DFT results

| crystal | symmetry | case | experiment | functional | remark | calculated smallest direct gap [eV] |
|---|---|---|---|---|---|---|
| GaAsSe2Te | - | sheet | - | hybrid DFT (HSE06) | - | 1.787 |
| Li4SrSe2I2 | P4/mmm | - | - | HSEsol | - | 2.969 |
| CaSc2Sn2 | P4mm | - | - | DFT (PBEsol) | doubtful: the gap is so narrow that the bands may be crossed or inverted | 0.272 |
| Ge3CO8 | C2 | - | - | DFT (PBEsol) | - | 3.414 |
| Al4P2AsSb | P-42m | -1.2% [110] uniaxial strain | - | DFT (PBE) | - | 0.487 |
| Cs2NaScCl6 | P4/mmm | under 8 GPa pressure | - | SCAN | - | 3.592 |
| SnSSe | Cm | +2% [010] uniaxial strain | - | HSE06@PBE | - | 1.340 |
| ordered Si1.5Ge1.5N4 | R3 | +4.5% [0001] uniaxial strain | - | hybrid DFT (HSE06) | - | 4.074 |
| PbGe2C3 | P3m1 | - | - | hybrid DFT (HSE06) | doubtful: the pseudopotential, basis or grid may have caused an error | 2.379 |
| beta-Ge3N4 | P63/m | P63 before optimization | - | HSE06@PBE | - | 3.630 |
| ScNbO4 | P-4m2 | - | ScNbO4 (P2/c): optical gap = 4.8 eV (from a fit with excitons, not a Tauc plot, at room temperature, by diffuse reflectance, on a powder) | PBE+SOC | - | 2.205 |
| monoclinic InSe | C2/m | - | InSe (layered): smallest direct gap = 1.42 eV (optical) | GW (G0W0@PBE) | - | 1.521 |
| WO3 | Pm-3m | under biaxial strain of +1% in the (001) plane | unstrained WO3 (P21/c): smallest direct gap = 3.5 eV (direct optical gap, photoelectrochemical) | DFT (PBE) | - | 1.594 |
| SiC | P3m1 | under biaxial strain of +1.5% in the (0001) plane | unstrained SiC (cubic, F-43m): smallest direct gap = 6.0 eV (300 K) | GW (G0W0@PBEsol) | - | 3.809 |
| Li2HfO3 | C2/c | - | - | HSE06@PBE | - | 6.268 |
| LiAgCSe3 | Cc | - | - | DFT (PBEsol) | - | 1.250 |